Simulation summary

When trigonal LaScCu₂Ga₂ in P-3m1 (pressure: 3 GPa) is calculated with DFT (PBEsol), the DOS within ~0.2 eV of EF is 0.664 states/eV per atom.
We ran HSE06 hybrid DFT on orthorhombic CsInBr₃ in Imm2 and found that its calculated band gap is 3.61 eV.
When GaAlB2Sb4 in Pmm2 (+3% biaxial strain in the (001) plane) is calculated with DFT-LDA, the ΔE vs. the undeformed cell is 15.63 meV per atom and the average in-plane stress (σxx + σyy)/2 (tensile > 0) is 3.600 GPa.
When C40 chromium disilicide ((0001) in-plane biaxial strain of -1%) is calculated with DD-r²SCANH, the calculated smallest direct gap is 1.104 eV. As measured, unstrained CrSi2 (P6222) has a smallest direct gap of 0.67 eV (optical absorption).
We ran DFT (PBEsol) on hexagonal YCuP in P-6m2 and found that its lattice parameter a is 3.894 Å, its length of lattice vector c is 3.892 Å, its density ρ is 5.960 g/cm^3 and its average nearest-neighbour interatomic distance is 2.490 Å.
We ran HSE06 hybrid DFT on orthorhombic ordered Ge₀.₇₅Si₀.₂₅ in Pmma and found that its formation energy per atom is 0.02 eV atom⁻¹.
We ran DFT (PBEsol) on orthorhombic CoAu₂CuSn₂ in Immm (uniaxially strained by -1.5% along [100]) (remark: not the ground state) and found that its net magnetization is 0.14 μB/atom.
We ran DFT (PBEsol) on rhombohedral dimolybdenum nitride in R-3m and found that its cell volume per atom is 11.7 Å^3/atom. As measured, Mo2N (I41/amd) has a volume of 11.76 Å³/atom (diffraction).
When cubic Ta₃In in Pm-3n is calculated with HSE06 hybrid DFT, the cell volume per atom is 18.5 Å^3/atom.
We ran DFT (PBEsol) on orthorhombic RuNiGaAl in Pmmm and found that its bulk modulus B is 202 GPa.
When zinc-blende ZnS in F-43m (uniaxially strained by -3% along [001]) is calculated with PET-OMat-S (machine-learned potential), the cell volume per atom is 20.0 Å^3/atom. In experiments on unstrained ZnS (F-43m), the volume is 19.78 Å³/atom (diffraction).
We ran DFT (PBEsol) on monoclinic Cu₄SiGeSe₆ in Cm and found that its lowest zone-center optical phonon frequency (negative if imaginary) is 49.65 cm⁻¹.
When InAu2Sb in R-3m (+2.4% uniaxial strain along [1-100], other dimensions held) is calculated with HSEsol, the calculated band gap is 0.00 eV.
We ran vdW-DF2 on TaMo2N3 in Amm2 and found that its DOS within ~0.2 eV of EF is 0.604 states/eV per atom.
We ran HSE06 hybrid DFT on HfTiLi in P4/nmm and found that its elastic modulus C33 is 40.03 GPa, its elastic modulus C44 is 24.60 GPa, its Poisson's ratio νH in the Hill approximation is 0.226, its polycrystalline longitudinal sound velocity is 3.624 km/s, its aggregate shear-wave velocity VS is 2.156 km/s and its θD from the mean sound velocity is 260.0 K.
We ran optB88-vdW on monoclinic ordered NbAs₀.₂₅P₀.₇₅ in C2 ((001) in-plane biaxial strain of +0.75%) and found that its calculated band gap is 0.00 eV.